Calculated properties

Compound; Space group; System; experiment; Theory; Remark; Magnetic moment per atom [μB/atom]
antiperovskite Mn3AlN; Pm-3m; -; -; optB88-vdW; -; 0.53
KNa2Co2O4; Fdd2; -; -; PBE+U; -; 0.11
CoNiSi2; Pmm2; uniaxially strained by -1.5% along [001]; -; TPSS; -; 0.09
HfVN2; P4/mmm; spin-polarized, FM; -; WC; doubtful; 0.26
DyTaO4; P2/c; (010) biaxial strain, ε = -1%; -; PBEsol; -; 0.83
Ni3Fe; I4/mmm; -; Ni3Fe (Pm-3m): saturation moment per atom = 1.183 μB (magnetic induction); PBE; -; 1.14
MgCoO2; Cm; -; -; PBEsol; not the ground state; 0.75
Sn2V4C3Ge3; P3m1; using the Sn2Si4C3Ge3 cell parameters; -; rev-vdW-DF2; -; 0.44
MnHg2Sn2; Fmmm; -; -; vdW-DF-C09; -; 0.18
L11 NiCu; R-3m; -; -; WC; doubtful; 0.10
Li4Ti3V2O12; P-3; -; -; r2SCAN; -; 0.10
C14 HfFe2; -; -; HfFe2 (Fd-3m): saturation moment per atom = 1.12 μB (4.2 K, saturation magnetization); RPBE; -; 1.07
MnBi2P2I2; R-3m; (0001) in-plane biaxial strain of -1.5%, no out-of-plane cell relaxation; -; rev-vdW-DF2; -; 0.70
CaEuAl8; Cmmm; -; -; PBE+U; -; 0.70
CoCu; Cmmm; at a pressure of 20 GPa; -; LDA; -; 0.79
Ba2AsVO6; P4/mmm; using the Ba2SbVO6 cell parameters; -; HSE06; -; 0.03
BaLa2V5; P63/mmc; -; -; PBE; -; 0.00
hcp Ni; P63/mmc; -; Ni (fcc, Fm-3m): saturation moment per atom = 0.61 μB (298 K); r2SCAN; -; 0.74
Ni2P2S3Se3; R3; -; -; HSE06; -; 0.00
MnNi4Zn3O8; C2/m; -; -; r2SCAN; -; 0.31
Li2V3O7; Fmmm; -; -; r2SCAN; -; 0.25
CuMn4AlSe8; F-43m; -; -; HSE06; -; 1.14
TiMn3Ag2O8; Cmc21; -; -; r2SCAN; -; 0.79
Fe6Co6PtNi; P4mm; at 4 GPa; -; PBEsol; -; 1.99